Calculated properties

Within r2SCAN+D3(BJ), α-Tl is found to have a density of electronic states g(E) within roughly 0.2 eV on either side of the Fermi level of 0.413 states/eV per atom, a mean Fermi speed of 11.55 10⁵ m/s, a Hill shear modulus of 4.94 GPa, an E_VRH of 14.17 GPa, an elastic constant C11 of 37.03 GPa and an elastic constant C12 of 33.89 GPa. Experiment gives it a shear modulus of 2.8 GPa (hexagonal), a Young's modulus of 8.1 GPa (hexagonal), a C11 of 40.8 GPa (single crystal, 300 K) and a C12 of 35.4 GPa (hexagonal, single crystal, 298 K, adiabatic).
Within LAK, HfSrO3 (space group P4/mbm) is found to have a theoretical direct gap E_g,dir of 4.697 eV. Experimentally, HfSrO3 (Pnma) has a band gap of 6.1 eV (film, spectroscopic ellipsometry).